According to DFT-PBE, Hf2TaC2N (space group P-3m1, trigonal) has a computed VBM–CBM gap of 0.0 eV.

At the r²SCAN+D3(BJ) level, Hf3ZrSe8 (space group C2/m, monoclinic) (-2% biaxial strain parallel to (100)) shows a hole effective mass m_h* harmonically averaged over directions of 0.258 m_e, a total energy per atom referenced to zero strain of 9.867 meV/atom and a half-trace of the in-plane stress tensor (compression negative) of -3.171 GPa.

At the SevenNet-l3i5 (machine-learned potential) level, MgSc2NbO6 (space group R32, rhombohedral) shows a lowest ω_opt(Γ) (< 0 if imaginary) of -220.9 cm⁻¹.

According to DFT-PBEsol, Ta3NbC4 (space group Cmmm, orthorhombic) (-2% [010] uniaxial strain) has a density of states N(E) averaged over approximately E_F ± 0.2 eV of 0.332 states/eV per atom.

As measured, Y (P63/mmc) has a volume of 33.01 Å³/atom (diffraction). According to PET-MAD-S 1.6 (machine-learned potential), alpha-Y has a cell volume per atom of 34 Å³ per atom.

According to DFT-HSE06, ZnSnN2 (space group R3m) (+2% biaxial strain in the (0001) plane) has a computed VBM–CBM gap of 0.0 eV.

At the PET-OMAD-S (machine-learned potential) level, PtSSe (space group P1, triclinic) (remark: doubtful: it includes the strain energy of another functional's geometry) shows a formation energy per atom of -0.4 eV atom⁻¹.

According to DFT (LDA), CoMg3O4 (space group Pm, monoclinic) (remark: doubtful: it includes the strain energy of another functional's geometry) has a formation energy per atom of -2.4 eV atom⁻¹.

According to DFT (LDA), HfSnS2Se2 (space group P3m1, trigonal) (-3.6% (0001) biaxial strain, out-of-plane dimension fixed) has a total energy per atom referenced to zero strain of 32.35 meV/atom and a half-trace of the in-plane stress tensor (compression negative) of -6.526 GPa.

At the DFT-PBE level, CdHg2Se3 (space group P3m1) shows a volumetric mass density of 6.811 g/cm³, a mean distance to the closest neighbouring atom of 2.702 angstrom, a cell length a of 4.421 angstrom, a c lattice constant of 10.81 angstrom and an average Se-site bond length (4 nearest neighbors) of 2.706 angstrom.

At the PET-OMat-S+D3(BJ) (machine-learned potential) level, zinc-blende ZnS (space group F-43m) shows a relative energy vs. the wurtzite polymorph of -3.15 meV/atom.

At the PBE+D3(BJ) level, Cd2HgS2Se (space group P3m1, trigonal) (-0.8% biaxial strain parallel to (0001)) shows a total energy per atom referenced to zero strain of 0.833 meV/atom and a half-trace of the in-plane stress tensor (compression negative) of -0.630 GPa.

According to MACE-MPA-0 (machine-learned potential), W2MoO9 (space group Cmmm) (remark: without LO-TO splitting) has a maximum zone-center phonon frequency (no LO-TO splitting) of 926 cm⁻¹.

According to DFT-PBE, HfZrNb2O8 (space group P-4m2) (+2% biaxial strain in the (001) plane, other dimensions held) has a total energy per atom referenced to zero strain of 15.08 meV/atom and a half-trace of the in-plane stress tensor (compression negative) of 10.95 GPa.

According to PET-OMAD-S (machine-learned potential), PtS (space group P4_2/mmc, tetragonal) (sheared by +5.4% between the [110] and [001] axes) (remark: without LO-TO splitting) has a maximum zone-center phonon frequency (no LO-TO splitting) of 459 cm⁻¹.

In experiments on NaI (Fm-3m), the static permittivity is 7.28 (298 K). According to PBE+D3(BJ), NaI (space group Fm-3m, cubic) has a static dielectric constant κ of 7.

According to DFT-r2SCAN, Nb2W2As3P5 (space group Cm, monoclinic) (-1% [010] uniaxial strain) has a first-shell W bond distance (max.) of 2.976 angstrom and an average Poisson strain of 0.209 %.

According to PET-MAD-S 1.6 (machine-learned potential), RbAgI2 (space group P-3m1, trigonal) (at a pressure of 3 GPa) has a cell volume per atom of 33 Å³ per atom.

At the GFN1-xTB (tight binding) level, SiSn (space group P6_3mc, hexagonal) shows a Hill-averaged shear modulus G_H of 21.89 GPa, a modulus of elasticity (Hill average) of 58.90 GPa, a C11 of 90.72 GPa, a C12 of 51.57 GPa, a C13 of 41.53 GPa and a C33 of 124.1 GPa.

According to LAK, CsRbTiF6 (space group P3m1, trigonal) (remark: doubtful: it includes the strain energy of another functional's geometry) has a formation energy per atom of -3.6 eV atom⁻¹.

At the PET-MAD-S 1.6 (machine-learned potential) level, PbMg2Se3 (space group P-3m1, trigonal) (remark: without LO-TO splitting) shows a maximum zone-center phonon frequency (no LO-TO splitting) of 308 cm⁻¹.

According to DFT-HSE06, YSc2InN4 (space group P2/m, monoclinic) (sheared by +4.5% between the [100] and [010] axes) has a computed VBM–CBM gap of 1.8 eV.

At the DFT-PBEsol level, Rb2CrF6 (space group Fm-3m, cubic) (+3% biaxial strain parallel to (001)) shows a volumetric mass density of 3.588 g/cm³, a mean distance to the closest neighbouring atom of 2.092 angstrom, a d_min(Rb–first shell) of 3.012 angstrom, a first-shell Rb bond distance (max.) of 3.093 angstrom and a strain component in the direction normal to (001) of -3.203 %.

At the HSEsol level, Sc2InN3 (space group I4/mmm, tetragonal) (+1.5% [110] uniaxial strain) shows a computed minimum direct band gap of 1.584 eV.

At the revTPSS level, Co3Fe (space group R-3m, rhombohedral) shows a density of states N(E) averaged over approximately E_F ± 0.2 eV of 0.899 states/eV per atom, an average v_F of 3.466 10⁵ m/s, an electron spin polarization in an energy window around E_F of -62.74 % and a largest local magnetic moment (spin contribution) of 2.374 μB.

In experiments on InN (Fm-3m), the bulk modulus is 170 GPa (rocksalt). At the DFT (LDA) level, rock-salt InN (space group Fm-3m) shows a bulk modulus of 181 GPa.

According to DFT-r2SCAN, GaAlAsSb (space group P3m1) has a formation energy per atom of -0.4 eV atom⁻¹.

At the DFT-PBE level, SnGeSi2O8 (space group P1, triclinic) (-0.8% [001] uniaxial strain) shows a computed minimum direct band gap of 2.993 eV.

According to DFT (LDA), GaAlP2 (space group P3m1, trigonal) has a hole effective mass m_h* harmonically averaged over directions of 0.303 m_e.

At the DFT-HSE06 level, Ba2Al4AsP3 (space group P2_1, monoclinic) (-1.5% [100] uniaxial strain, lateral dimensions fixed) shows a computed minimum direct band gap of 1.654 eV.

According to DFT-PBEsol, NaAgAl2S4 (space group C2/m) (at 1 GPa) has a cell length a of 14.23 angstrom, a b of 3.491 angstrom, a c lattice constant of 6.032 angstrom, a volumetric mass density of 3.797 g/cm³, a mean distance to the closest neighbouring atom of 2.487 angstrom and an average Al-site bond length (6 nearest neighbors) of 2.417 angstrom.

At the DFT-PBEsol level, Zn2STe (space group P3m1, trigonal) shows a hole effective mass m_h* harmonically averaged over directions of 0.220 m_e.